According to r²SCAN, niobium dioxide fluoride [No. 99] has a calculated smallest direct band-gap energy E_g,dir of 3.23 eV. As measured, NbO2F (alloy, Pm-3m) has a band gap of 3.1 eV (diffuse reflectance).
At the HSE level, ordered Hf0.25Zr0.75O2 [No. 2] shows a calculated smallest direct band-gap energy E_g,dir of 5.35 eV.
According to HSE, Co2ZrO4 [No. 88] has a calculated smallest direct band-gap energy E_g,dir of 2.71 eV and a calculated fundamental gap including spin–orbit effects of 2.71 eV.
At the HSE level, MgMoN2 [No. 194] shows a calculated smallest direct band-gap energy E_g,dir of 2.38 eV.
According to HSE, Sc2CBr2 [P-3m1] has a calculated smallest direct band-gap energy E_g,dir of 2.04 eV.
According to r²SCAN, Sc2ZrTaN5 [No. 2] has a calculated smallest direct band-gap energy E_g,dir of 1.50 eV.
According to HSE, RuO(PO4) [No. 15] has a calculated smallest direct band-gap energy E_g,dir of 1.98 eV.
At the HSE level, BiMo2O7(O3) [No. 11] shows a calculated smallest direct band-gap energy E_g,dir of 3.46 eV.
At the r2SCAN+rVV10 level, AsF3 [P213] (no spin) shows a calculated smallest direct band-gap energy E_g,dir of 6.34 eV.
At the HSE level, ordered Na0.8Li0.2H [No. 71] shows a calculated smallest direct band-gap energy E_g,dir of 4.92 eV.
According to HSEsol, CsNa3TiS4 [No. 215] has a calculated smallest direct band-gap energy E_g,dir of 4.02 eV, a calculated fundamental gap including spin–orbit effects of 3.77 eV, a density ρ of 2.11 g/cm3 and an energy relative to the most stable decomposition products of 14 meV/atom.
At the HSE level, K3Ag5F16 [No. 89] shows a calculated smallest direct band-gap energy E_g,dir of 1.79 eV and a calculated fundamental gap including spin–orbit effects of 1.64 eV.
At the HSE level, Li13Mn4(PO4)3P4 [I-42m] shows a calculated smallest direct band-gap energy E_g,dir of 2.22 eV, a density ρ of 2.72 g/cm3 and an energy relative to the most stable decomposition products of 43 meV/atom.
According to HSE, PbCu2O4 [No. 88] has a calculated smallest direct band-gap energy E_g,dir of 0.53 eV.
According to HSE, bismuth sesquioxide [No. 8] has a calculated smallest direct band-gap energy E_g,dir of 2.79 eV. Experiment gives Bi2O3 (β, tetragonal, P-421c) a band gap of 2.58 eV.
According to r2SCAN+rVV10, Y2IrSe5 [Cm] (no spin) has a calculated smallest direct band-gap energy E_g,dir of 0.23 eV.